Compound & Symmetry & Method & Atomic volume [Å3/atom] & expt. \\
\hline
YNi2B2C & I4/mmm & optB86b-vdW & 10.8 & - \\
γ-tungstic oxide & - & B3LYP & 14.2 & volume = 13.24 Å³/atom (diffraction) \\
scheelite-type zirconium orthogermanate & - & PBE+D3 & 10.6 & volume = 10.41 Å³/atom (diffraction) \\
chalcopyrite AgInS2 & I-42d & rVV10 & 25.4 & volume = 24.16 Å³/atom (diffraction) \\
marcasite-type ruthenium diphosphide & Pnnm, #58 & MS2 & 14.5 & volume = 14.42 Å³/atom (diffraction) \\
In₂Li₂GeSe₆ & Cc, #9 & rVV10 & 26.7 & volume = 25.68 Å³/atom (296 K, diffraction) \\
IrHo & Pm3̄m, #221 & SCAN & 19.0 & volume = 19.36 Å³/atom (diffraction) \\
Mg₃Sb₂ (trimagnesium diantimonide) & P3̄m1, #164 & PET-MAD (a learned potential that was trained on r²SCAN), at its own relaxed structure and not DFT's & 26.1 & volume = 26.18 Å³/atom (diffraction) \\
ZrSe₃ (zirconium triselenide) & P2₁/m, #11 & DFT (LDA) & 22.3 & volume = 23.74 Å³/atom (diffraction) \\
CsCl-type PtSc & - & DFT (LDA) & 16.8 & volume = 17.48 Å³/atom (diffraction) \\
WAl4 & Cm & PBE+D3 & 15.6 & - \\
BaZnOS (barium zinc oxysulfide) & Cmcm, #63 & DFT-HSE06 & 19.6 & volume = 19.47 Å³/atom (240 K, diffraction) \\
In₄P₆S₁₈ & P2₁/c, #14 & r²SCAN+D4 & 22.6 & volume = 22.39 Å³/atom (diffraction) \\
CrB-type scandium monosilicide & - & r²SCAN+rVV10 & 18.0 & - \\
CdTmCsTe₃ & Cmcm, #63 & r²SCAN0 & 37.5 & volume = 36.54 Å³/atom (293 K, diffraction) \\
wurtzite beryllia & P6₃mc, #186 & DFT (LDA) & 6.7 & volume = 6.90 Å³/atom (diffraction) \\
wurtzite zinc(II) sulfide & - & revTPSS & 19.8 & volume = 19.81 Å³/atom (diffraction) \\
Ti2Ag & I4/mmm & MS2 & 16.9 & - \\
Pd2ZrGa & Fm-3m & LAK & 17.3 & - \\
spinel iron(II) orthogermanate & - & DFT-PBE & 10.8 & volume = 10.63 Å³/atom (diffraction) \\
AgZr₂ & I4/mmm, #139 & HSEsol & 20.8 & volume = 21.08 Å³/atom (diffraction) \\
zinc-blende aluminium nitride & - & MS2 & 10.4 & AlN (P63mc): volume = 10.43 Å³/atom (diffraction) \\
rock-salt titanium monocarbide & - & r²SCAN+D3 & 10.0 & volume = 10.13 Å³/atom (diffraction) \\
InCsCl₃ & I4/m, #87 & PBE0 & 33.3 & - \\
filled skutterudite Ru₄PrP₁₂ & - & OFR2 & 15.4 & - \\
NaInO2 & R-3m & PBE0 & 12.4 & - \\
CrP₄ (chromium tetraphosphide) & C2/c, #15 & RPBE & 15.4 & - \\
GaMo4S8 & F-43m & DFT-r2SCAN & 18.1 & volume = 17.77 Å³/atom (diffraction) \\
AlZr₃ & Pm3̄m, #221 & DFT (LDA) & 19.7 & volume = 21.18 Å³/atom (diffraction) \\
BiAgP₂S₆ & P1̄, #2 & r²SCAN+rVV10 & 21.9 & volume = 21.67 Å³/atom (293 K, diffraction) \\
1T-titanium(IV) selenide & P3̄m1, #164 & r²SCAN-L & 23.1 & volume = 21.60 Å³/atom (diffraction) \\
β-NaFeO2-type lithium indium sulfide & - & DFT-HSE06 & 22.9 & volume = 22.43 Å³/atom (diffraction) \\